Computed values

## nickel germanide (NiGe$_2$) (space group Fm$\bar{3}$m)
DFT-r2SCAN results
shear modulus: 37.9 GPa
Young's modulus: 103 GPa
Poisson ratio: 0.36
density: 7.39 g/cm³
hydrostatic bulk modulus: 122 GPa
universal anisotropy index: 0.07

## Sc9HfAl2 (space group P4/mmm)
DFT-r2SCAN results
shear modulus: 38.2 GPa
Young's modulus: 95.8 GPa
Poisson ratio: 0.26
density: 3.90 g/cm³
hydrostatic bulk modulus: 65.2 GPa
universal anisotropy index: 1.1

## RbBiS$_4$C$_4$N$_4$ (space group P2$_1$2$_1$2)
DFT-r2SCAN results
shear modulus: 8.5 GPa
Young's modulus: 20.7 GPa
Poisson ratio: 0.22
density: 3.02 g/cm³
hydrostatic bulk modulus: 11.6 GPa
universal anisotropy index: 0.91

## Mo3Fe3C (space group Fd-3m)
DFT-r2SCAN results
shear modulus: 113 GPa
Young's modulus: 292 GPa
Poisson ratio: 0.29
density: 8.87 g/cm³
hydrostatic bulk modulus: 228 GPa
universal anisotropy index: 0.05

## barium manganese oxide (Ba$_2$Mn$_3$O$_8$) (space group C2/m)
r2SCAN+U results
shear modulus: 43.5 GPa
Young's modulus: 116 GPa
Poisson ratio: 0.34
density: 5.33 g/cm³
hydrostatic bulk modulus: 120 GPa
universal anisotropy index: 1.9

## LaNi2P2 (space group P4/nmm)
DFT-r2SCAN results
shear modulus: 76.6 GPa
Young's modulus: 194 GPa
Poisson ratio: 0.27
density: 6.85 g/cm³
hydrostatic bulk modulus: 137 GPa
universal anisotropy index: 0.27

## silver aluminum telluride (AgAlTe$_2$) (space group Pmn2$_1$)
r2SCAN+rVV10 results
shear modulus: 15.0 GPa
Young's modulus: 40.5 GPa
Poisson ratio: 0.35
density: 5.31 g/cm³
hydrostatic bulk modulus: 44.7 GPa
universal anisotropy index: 0.78

## YZr8 (space group I4/mmm)
DFT-r2SCAN results
shear modulus: 28.0 GPa
Young's modulus: 74.8 GPa
Poisson ratio: 0.34
density: 6.26 g/cm³
hydrostatic bulk modulus: 76.2 GPa
universal anisotropy index: 1.5

## Al$_2$Ca$_2$SiO$_7$ (space group P$\bar{4}$2$_1$m)
DFT-r2SCAN results
shear modulus: 58.5 GPa
Young's modulus: 150 GPa
Poisson ratio: 0.28
density: 3.07 g/cm³
hydrostatic bulk modulus: 111 GPa
universal anisotropy index: 0.42
lab value: density 3 g/cm³ (gehlenite); Al2Ca2SiO7 (alloy, P-421m): bulk modulus 106.1 GPa (synchrotron X-ray diffraction)

## intermetallic Ti$_8$CoNi$_3$ (space group P4/mmm)
DFT-r2SCAN results
shear modulus: 68.5 GPa
Young's modulus: 178 GPa
Poisson ratio: 0.30
density: 5.93 g/cm³
hydrostatic bulk modulus: 149 GPa
universal anisotropy index: 0.26

## spinel Rh$_2$CoS$_4$
DFT-r2SCAN results
shear modulus: 51.7 GPa
Young's modulus: 133 GPa
Poisson ratio: 0.29
density: 5.51 g/cm³
hydrostatic bulk modulus: 106 GPa
universal anisotropy index: 0.00

## C$_{26}$H$_{32}$Cd$_2$N$_6$O$_{12}$ (space group P$\bar{1}$)
r2SCAN+rVV10 results
shear modulus: 8.4 GPa
Young's modulus: 21.7 GPa
Poisson ratio: 0.30
density: 1.97 g/cm³
hydrostatic bulk modulus: 15.7 GPa
universal anisotropy index: 4.2

## La4SbAsTe2 (space group P2/m)
r2SCAN+rVV10 results
shear modulus: 33.6 GPa
Young's modulus: 85.3 GPa
Poisson ratio: 0.27
density: 6.34 g/cm³
hydrostatic bulk modulus: 61.6 GPa
universal anisotropy index: 2.0

## MnSc$_2$GeC (space group P4/mmm)
DFT-r2SCAN results
shear modulus: 84.2 GPa
Young's modulus: 201 GPa
Poisson ratio: 0.19
density: 4.76 g/cm³
hydrostatic bulk modulus: 109 GPa
universal anisotropy index: 0.14

## Pd2SnSi (space group Pmn21)
DFT-r2SCAN results
shear modulus: 50.9 GPa
Young's modulus: 135 GPa
Poisson ratio: 0.33
density: 8.76 g/cm³
hydrostatic bulk modulus: 131 GPa
universal anisotropy index: 1.4

## GdAg2Si2 (space group I4/mmm)
DFT-r2SCAN results
shear modulus: 59.4 GPa
Young's modulus: 150 GPa
Poisson ratio: 0.26
density: 7.68 g/cm³
hydrostatic bulk modulus: 104 GPa
universal anisotropy index: 0.14